Simulation summary

## Mo2BGe (P63/mmc, no. 194)
DFT-r2SCAN results
lattice constant a: 3.218 Å
lattice constant c: 12.07 Å
density: 8.445 g/cm³
mean distance to the nearest neighbour: 2.301 Å

## PdAl2 (Fm-3m, no. 225), biaxially strained by +1.2% in the (001) plane
PET-MAD-S 1.6 (machine-learned potential) results
remark: without LO-TO splitting
highest zone-center phonon frequency: 281 cm⁻¹

## CdB2GeO6 (R-3)
PET-OMAD-S (machine-learned potential) results
shear modulus (Hill average): 69.41 GPa
Young's modulus (Hill average): 181.2 GPa
elastic constant C11: 338.7 GPa
elastic constant C12: 125.2 GPa
elastic constant C13: 97.71 GPa
elastic constant C33: 169.2 GPa

## Zn3S2Te (I-4m2, no. 119), under uniaxial strain of -1.5% in the [001] direction
DFT-r2SCAN results
volume: 22.2 Å³ per atom

## BaSr2Mg (P4/mmm, no. 123)
DFT-HSE06 results
formation energy: -0.01 eV per atom

## MgSiN2 (I-42d, no. 122), using the CdSiN2 cell parameters
DFT-r2SCAN results
mean distance to the nearest neighbour: 1.897 Å
mean distance from the Mg site to its 4 nearest neighbours: 2.204 Å

## Zn3Al (P-6m2, no. 187)
MACE-MPA-0 (machine-learned potential) results
remark: doubtful: the cell is unstable against strain in DFT
shear modulus (Hill average): 13.57 GPa
Young's modulus (Hill average): 38.14 GPa
elastic constant C11: 104.3 GPa
elastic constant C12: 60.09 GPa
elastic constant C13: 54.00 GPa
elastic constant C33: 74.92 GPa

## CuSnS3 (R-3, no. 148)
r2SCAN+D3(BJ) results
remark: without LO-TO splitting
highest zone-center phonon frequency: 352 cm⁻¹

## Cd2CuInSe4 (Cm, no. 8)
MACE-MPA-0 (machine-learned potential) results
volume: 27.8 Å³ per atom

## VGaCo2 (P4/mmm, no. 123)
DFT (LDA) results
remark: doubtful
formation energy: -0.25 eV per atom
experiment: VGaCo2 (Fm-3m): formation enthalpy -113 kJ/mol (at 298 K, by direct synthesis calorimetry)

## Sc6Ir3Cu2Ag (Immm, no. 71)
DFT-HSE06 results
volume: 17.2 Å³ per atom

## CsGaF4 (P4/mmm, no. 123)
DD-PBE0 results
calculated band gap: 10.97 eV

## Rb2LuGaBr5Cl (P1, no. 1)
DFT-HSE06 results
remark: doubtful: the cell is unstable against strain in DFT
shear modulus (Hill average): 3.86 GPa
Young's modulus (Hill average): 10.51 GPa
Poisson's ratio (Hill average): 0.360
longitudinal speed of sound in a polycrystal: 2.137 km/s
transverse speed of sound in a polycrystal: 0.999 km/s
elastic Debye temperature: 101.0 K

## MgVI4 (R-3m, no. 166)
HSE06+D3(BJ) results
hole mass (harmonic mean over directions): 1.944 m_e
largest spin moment on one atom: 2.820 μB

## NbPt3 (Pm-3m, no. 221), biaxially strained by -0.5% in the (001) plane
CHGNet 0.3.0 (machine-learned potential) results
energy relative to the unstrained cell: 0.245 meV/atom
mean in-plane stress, positive in tension: -0.450 GPa

## fcc Ir, under uniaxial strain of -2.25% in the [111] direction
GFN1-xTB (tight binding) results
energy relative to the unstrained cell: 6.525 meV/atom
uniaxial stress, positive in tension: -6.786 GPa

## Ni6Zn2C (Fm-3m, no. 225)
DFT-PBEsol results
remark: without LO-TO splitting
highest zone-center phonon frequency: 701 cm⁻¹

## hexagonal La2O3 (P-3m1, no. 164)
DFT-HSE06 results
calculated band gap: 5.27 eV
experiment: band gap 6.0 eV (indirect, approximate)

## hexagonal GaTe (P63/mmc, no. 194)
r2SCAN+D3(BJ) results
calculated smallest direct gap: 1.058 eV
experiment: GaTe (P63/mmc): smallest direct gap 1.45 eV (film, optical transmission)

## CaPdNiP2 (F222, no. 22)
r2SCAN+rVV10 results
density of states within about 0.4 eV of the Fermi level: 0.442 states/eV per atom

## RhPt (R-3m, no. 166)
WC results
calculated band gap: 0.00 eV

## K4CuP2S8 (P-1, no. 2)
DFT-r2SCAN results
remark: doubtful
hole mass (harmonic mean over directions): 2.760 m_e

## In2LuAlS6 (R3)
MACE-MPA-0 (machine-learned potential) results
formation energy: -1.00 eV per atom

## 3R-ScCuO2
vdW-DF-cx results
calculated smallest direct gap: 2.345 eV
experiment: optical gap 3.88 eV (3-layer polytype, powder, UV-vis absorption spectra)